Within HSE, Cd3S2Se (space group P63mc) is found to have a calculated band gap of 1.78 eV.
Within MACE-MPA-0 (machine-learned potential), SnCu2Zn3O6 (space group P31m) is found to have a formation enthalpy of -1.20 eV/atom.
Within GGA-PBEsol, orthorhombic Mg3Y2Co2 (space group Cmmm, no. 65) is found to have a K0 of 51 GPa.
monoclinic ScBi3Ru2O9 (space group C2/m, no. 12) was studied in r²SCAN, where its electronic density of states near the Fermi level (within about 0.4 eV) equals 0.271 states/eV per atom, its spin polarization near EF equals -71.86 % and its largest local spin magnetic moment μ_spin equals 0.759 μB.
Within GW (G₀W₀@r²SCAN), orthorhombic PbPtO3 (space group Cmcm, no. 63) (on the lattice of BaPtO3) is found to have a calculated band gap of 1.03 eV.
Au2BiSe (space group R-3m) was studied in GGA-PBEsol, where its electronic density of states near the Fermi level (within about 0.2 eV) equals 0.433 states/eV per atom, its average vF equals 8.020 10⁵ m/s, its G_VRH equals 19.59 GPa, its isotropic Young's modulus in the Voigt–Reuss–Hill (VRH) scheme equals 55.04 GPa, its C11 equals 126.9 GPa and its C12 equals 74.95 GPa.
trigonal Ca2AsI (space group P3m1, no. 156) was studied in HSE06@PBE, where its calculated Eg (direct) equals 2.801 eV.
monoclinic ScNb2O6 (space group P2_1, no. 4) (+2% uniaxial strain along [100]) was studied in GGA-PBEsol, where its electronic density of states near the Fermi level (within about 0.4 eV) equals 0.398 states/eV per atom, its strain energy equals 2.079 meV atom⁻¹ and its uniaxial stress (+ tensile, − compressive) equals 3.043 GPa.
hexagonal MnAl2Si (space group P6_3/mmc, no. 194) was studied in r²SCAN, where its electronic density of states near the Fermi level (within about 0.2 eV) equals 0.437 states/eV per atom.
Within GGA-PBEsol, tetragonal WFe2Ni (space group P4/mmm, no. 123) (-1.6% biaxial strain in the (001) plane) is found to have a net magnetic moment μ of 0.41 μB/atom.
orthorhombic Rb8AgAuBr6 (space group Immm, no. 71) (on the lattice of Cs8AgAuBr6) was studied in r²SCAN, where its hole effective mass (harmonic mean over directions) equals 3.298 m_e.
monoclinic arsenic selenide (space group C2/m, no. 12) (-1% uniaxial strain along [010]) was studied in r²SCAN+D3(BJ), where its volume per atom equals 23.9 Å³/atom. As measured, unstrained As2Se3 (C2/m) has a volume of 23.13 Å³/atom (diffraction).
monoclinic La2AlLuO6 (space group Pm, no. 6) (+2% uniaxial strain along [001], other dimensions held) was studied in r²SCAN, where its electron effective mass m* equals 0.54 m_e.
triclinic C8H9NSe (space group P-1, no. 2) (+1.5% biaxial strain in the (001) plane) was studied in r²SCAN+D3(BJ), where its calculated band gap equals 2.22 eV.
monoclinic C2H4P4 (space group Cc, no. 9) (at 1.5 GPa) was studied in r²SCAN+D3(BJ), where its electron effective mass m* equals 0.78 m_e.
Within MACE-MPA-0 (machine-learned potential), In4BiAs2Sb (space group P-4m2) is found to have a formation enthalpy of -0.12 eV/atom.